First-principles data

[GGA-PBE] rock-salt hafnium(III) nitride: lattice constant a = 4.548 Å, density = 13.59 g/cm³, mean distance to the nearest neighbour = 2.274 Å, mean distance from Hf to its 6 nearest neighbours = 2.274 Å; vs expt.: a = 4.52 Å (experimental value quoted from Structure Reports), density 14 g/cm³ (theoretical density)
[GGA-PBEsol] Al4Zr3C6 [R-3m, No. 166], phosphorus incorporated on the carbon sublattice (next to 6 Zr), 16.7% P-doped: lattice constant a = 3.371 Å, lattice constant c = 50.73 Å, mean distance from the doped site to its 6 nearest neighbours = 2.607 Å, change in volume per atom = 6.548 %
[GGA-PBEsol] ordered Si0.5Ge0.2Sn0.3 [R3m, No. 160], phosphorus incorporated on the silicon sublattice (site 3 of 5), 20% P-doped: lattice constant a = 4.159 Å, lattice constant c = 49.12 Å, mean distance from the doped site to its 4 nearest neighbours = 2.412 Å, change in volume per atom = -0.388 %
[GGA-PBEsol] rhombohedral barium metatitanate: lattice constant a = 5.649 Å, lattice constant c = 6.944 Å; vs expt.: a = 5.654, c = 6.954 Å (diffraction)
[GGA-PBEsol] Lu2Zn17 [R-3m], Ga substituting for Zn (10-fold site), 1 in 34: lattice constant a = 8.751 Å, lattice constant c = 12.88 Å, mean distance from the doped site to its 10 nearest neighbours = 2.601 Å, change in volume per atom = 0.357 %
[GGA-PBE] ordered MgS0.5Te0.5 [Cm, No. 8], bismuth incorporated on the tellurium sublattice (site 1 of 2), 25% Bi-doped: lattice constant a = 15.68 Å, lattice constant b = 4.242 Å, lattice constant c = 7.672 Å, mean distance from the doped site to its 4 nearest neighbours = 2.823 Å, change in volume per atom = 0.656 %
[PBE+D3(BJ)] 2H-WSSe, rhenium incorporated on the tungsten sublattice, site fraction 1/8: lattice constant a = 3.203 Å, lattice constant c = 12.41 Å, mean distance from the doped site to its 6 nearest neighbours = 2.468 Å, change in volume per atom = -1.000 %
[GGA-PBE] GeSi5 [P3m1, No. 156], aluminum incorporated on the germanium sublattice (site 2 of 2), site fraction 1/6: lattice constant a = 3.876 Å, lattice constant c = 19.34 Å, mean distance from the doped site to its 4 nearest neighbours = 2.434 Å, change in volume per atom = 0.350 %
[GGA-PBE] SrCaW2O8 [I-4], V substituting for W (site 1 of 2), 1 in 4: lattice constant a = 5.383 Å, lattice constant c = 11.85 Å, mean distance from the doped site to its 4 nearest neighbours = 1.735 Å, change in volume per atom = -0.855 %
[GGA-PBE] Ti3MoAl2N2 [P3m1, No. 156], oxygen incorporated on the nitrogen sublattice (next to 6 Ti), site fraction 1/8: lattice constant a = 2.994 Å, lattice constant c = 13.59 Å, mean distance from the doped site to its 6 nearest neighbours = 2.122 Å, change in volume per atom = -0.135 %
[r²SCAN] Sr2TiRuO6 [P4/mmm, No. 123]: lattice constant a = 5.572 Å, lattice constant c = 3.867 Å
[GGA-PBE] 6H-carborundum [P63mc, No. 186], antimony incorporated on the silicon sublattice (site 1 of 3), 5.56% Sb-doped: lattice constant a = 3.120 Å, lattice constant c = 15.32 Å, mean distance from the doped site to its 4 nearest neighbours = 2.100 Å, change in volume per atom = 2.545 %